Task: estimate the r²SCAN+U result for orthorhombic MnPtO4 in P21212.
Answer: atomic volume 10.0 A^3/atom

Task: estimate the r²SCAN, from the optical spectrum result for rhombohedral LiPd2Al4 in R3m.
Answer: intraband plasma energy ħω_p 6.50 eV

Q: What does r²SCANh give for TiTaO3N in P21/c (remark: without LO-TO splitting)?
A: The highest-frequency Γ mode without LO–TO splitting is 839 cm-1.

Q: What does HSE06 hybrid DFT give for Be2SiO4 in I-4?
A: The theoretical smallest valence-to-conduction band separation at the same k-point is 8.30 eV.
When Be2SiO4 (R-3) is measured, the band gap is 8.5 eV (single crystal, 300 K, estimate from VUV reflection and luminescence excitation spectra).

Q: What does r²SCAN+rVV10 give for KAu11Ga20 in P4mm?
A: The elastic shear modulus is 18 GPa and the modulus of elasticity in tension is 52 GPa.

Task: estimate the r2SCAN meta-GGA result for a (213)-oriented surface of tetragonal PrNi2B2C in I4/mmm (spin-paired calculation).
Answer: surface formation energy 1.76 J/m2

Q: What does HSE06 hybrid DFT give for Ca3Hg3Sb4 in P21/m?
A: The theoretical bandgap is 0.00 eV.

Q: What does r²SCAN+rVV10 give for hexagonal ordered MgSe0.75S0.25 in P63/mmc?
A: The K0 is 57 GPa.